First-principles data

compound, space group, functional, remark, result, observed
monoclinic Ag2HgI4, No. 11, DFT-r2SCAN, -, crystal density 5.77 g/cc; cohesive energy per atom 1.89 eV/atom, Ag2HgI4 (I-4): density 6.1 g/cm³ (298 K)
Ga7Si2P7, Pmm2, G0W0@r2SCAN (with r2SCAN's spin-orbit coupling added), -, theoretical G0W0+SOC direct band gap 2.06 eV; theoretical offset of the smallest direct gap above the band gap in G0W0 with SOC 0.04 eV, -
Sr2CoTaO6, Fm-3m, DFT-r2SCAN, without LO-TO splitting, highest-frequency Γ mode without LO–TO splitting 859 cm-1, -
triclinic O9Y2Zr3, No. 2, DFT-r2SCAN, -, high-frequency dielectric constant ε∞ 4.51; lowest optical phonon frequency at Γ 84 cm-1; maximum phonon frequency ω_max at Γ (with NAC) 776 cm-1; mean polar phonon frequency 174 cm-1, -
tetragonal LuScSe2, No. 123, DFT-r2SCAN, -, formation energy per atom -1.78 eV/atom, -
trigonal Ba2CaCl3I3, No. 157, r2SCAN+rVV10, -, "maximum electromechanical coupling coefficient k_t² 3.2 %; d33,max 6.7 pC/N; maximum longitudinal piezoelectric stress coefficient 0.31 C m⁻²; maximum longitudinal piezoelectric voltage coefficient 84.0 mV m/N; hydrostatic piezoelectric coefficient dh 11.9 pC/N; max. piezoelectric shear coefficient d_shear 10.1 pC/N", -
MnS, P63/mmc, DFT-r2SCAN, -, mean atomic volume 17.0 A^3/atom, MnS (F-43m): volume 21.95 Å³/atom (diffraction)
Na4AlGe, P4/nmm, DFT-PBEsol, -, mean atomic volume 28.6 A^3/atom, -
orthorhombic O6Sc2W, No. 62, DFT-r2SCAN, -, mean atomic volume 11.9 A^3/atom, -
orthorhombic BrCaNZn, No. 63, DFT-r2SCAN, -, formation energy per atom -1.22 eV/atom, -
B2 AuZn, No. 221, "r2SCAN, from the optical spectrum", -, plasma frequency of the conduction electrons 9.66 eV, -
BaSn2OF4, I4/mmm, r2SCAN+rVV10, -, formation energy per atom -2.79 eV/atom, -